Calculated properties

Q: What does MS-B86bl give for hexagonal TiPtSn (space group P6_3/mmc)?
A: The volume per atom is 17.4 A^3/atom.
In experiments on TiPtSn (F-43m), the volume is 19.48 Å³/atom (diffraction).

Q: What does MS0 give for Nb3CrAl2B2 (space group P3m1)?
A: The volume per atom is 14.2 A^3/atom.

Q: What does PET-MAD-S 1.6 (machine-learned potential) give for monoclinic Na2LaSbSe4 (space group P2/m)?
A: The volume per atom is 27.3 A^3/atom.

Task: estimate the r²SCAN+SOC result for Li3YAs2 (space group P-3m1).
Answer: volume per atom 17.5 A^3/atom

Task: estimate the DFT-r2SCAN result for monoclinic Al5Ga3P6Sb2 (space group Cm).
Answer: volume per atom 22.4 A^3/atom

Task: estimate the DFT-HSE06 result for monoclinic PdNiGe2 (space group P2_1/m) (uniaxial strain ε = -3.6% along [001]).
Answer: volume per atom 14.5 A^3/atom

Task: estimate the DFT-PBEsol result for rhombohedral In4NPSb2 (space group R3m).
Answer: volume per atom 27.0 A^3/atom

Q: What does DFT-HSE06 give for monoclinic Ag2CdSiSe3Te (space group Cm) (P = 1.5 GPa)?
A: The volume per atom is 26.5 A^3/atom.

Task: estimate the PET-OMAD-S (machine-learned potential) result for Ti4GaC3 MAX phase ((0001) biaxial strain, ε = +2%).
Answer: volume per atom 12.0 A^3/atom

Q: What does HSE06+D3 give for C6F4I2 (space group P21/c)?
A: The volume per atom is 18.7 A^3/atom.
As measured, C6F4I2 (P21/c) has a volume of 17.39 Å³/atom (180 K, diffraction).

Task: estimate the PET-MAD-S 1.6 (machine-learned potential) result for tetragonal Pb5CdSe3S3 (space group P4/mmm).
Answer: volume per atom 27.2 A^3/atom

Task: estimate the DFT-r2SCAN result for orthorhombic In3AlP2As2 (space group Cmm2).
Answer: volume per atom 25.6 A^3/atom

Q: What does WC give for GaAlPSb (space group Pmc21)?
A: The volume per atom is 24.4 A^3/atom.

Q: What does DFT-PBEsol give for tetragonal In3GaAs3Bi (space group P4/mmm)?
A: The volume per atom is 23.9 A^3/atom.

Q: What does Stillinger-Weber (force field) give for rhombohedral HgZn3S3Te (space group R3m)?
A: The volume per atom is 23.0 A^3/atom.

Task: estimate the rev-vdW-DF2 result for trigonal Pt4S6SeTe (space group P3m1).
Answer: volume per atom 19.2 A^3/atom

Task: estimate the DFT-r2SCAN result for trigonal Ni2PtAl3 (space group P3m1) ((10-10) biaxial strain, ε = +0.5%).
Answer: volume per atom 13.5 A^3/atom

Task: estimate the DFT-PBEsol result for tetragonal SrCaNi2O4 (space group I4/mmm) (remark: doubtful).
Answer: volume per atom 11.9 A^3/atom

Task: estimate the revTPSS result for tetragonal Zr2CrAg (space group P4/mmm).
Answer: volume per atom 18.1 A^3/atom

Task: estimate the DFT-r2SCAN result for tetragonal NpRh2Ge2 (space group I4/mmm) (uniaxial strain ε = +3% along [001]).
Answer: volume per atom 18.2 A^3/atom

Task: estimate the MACE-MPA-0 (machine-learned potential) result for hexagonal GeSe (space group P6_3/mmc) ((10-10) biaxial strain, ε = -1.2%).
Answer: volume per atom 22.9 A^3/atom
Measurements on unstrained GeSe (Pnma) find a volume of 22.57 Å³/atom (diffraction).

Q: What does DFT-PBEsol give for IrMo4Al5 (space group P4/mmm)?
A: The volume per atom is 14.8 A^3/atom.

Task: estimate the MACE-MPA-0 (machine-learned potential) result for MgSc3Se (space group Cmmm).
Answer: volume per atom 24.7 A^3/atom

Task: estimate the DFT-PBEsol result for rhombohedral Co2Pt5Ir3Si5 (space group R3m).
Answer: volume per atom 15.2 A^3/atom

Q: What does DFT-PBEsol give for monoclinic Cu2HgSiSeS2Te (space group Cm) (uniaxial strain ε = +2% along [001])?
A: The volume per atom is 21.7 A^3/atom.

Q: What does r²SCAN0 give for MgBeCd2Te4 (space group P3m1)?
A: The volume per atom is 31.3 A^3/atom.

Task: estimate the DFT-HSE06 result for orthorhombic MgHg2Hf3Ti3Ag3 (space group Cmm2) (uniaxial strain ε = +1% along [010]).
Answer: volume per atom 19.3 A^3/atom

Task: estimate the DFT-PBEsol result for PdCoAu6 (space group I4/mmm).
Answer: volume per atom 15.9 A^3/atom

Task: estimate the GFN1-xTB (tight binding) result for rhombohedral ordered PbS0.2Te0.8 (space group R-3m) ((11-20) biaxial strain, ε = +1.5%).
Answer: volume per atom 29.1 A^3/atom

Q: What does vdW-DF give for CrB-type ScSi?
A: The volume per atom is 18.8 A^3/atom.

Q: What does BEEF-vdW give for monoclinic C18H10Cl2N2O4 (space group P2_1/c) (P = 2 GPa)?
A: The volume per atom is 10.0 A^3/atom.
In the lab, C18H10Cl2N2O4 (P21/c) at ambient pressure shows a volume of 10.73 Å³/atom (300 K, diffraction).

Task: estimate the DFT-HSE06 result for Ga2AlN3 (space group P3m1) (+1% biaxial strain in the (0001) plane).
Answer: volume per atom 11.2 A^3/atom